Simulation summary

Within DFT (r2SCAN), RuB [No. 194] is found to have a B_0 of 321 GPa. As measured, RuB (P-6m2) has a bulk modulus of 261 GPa (powder).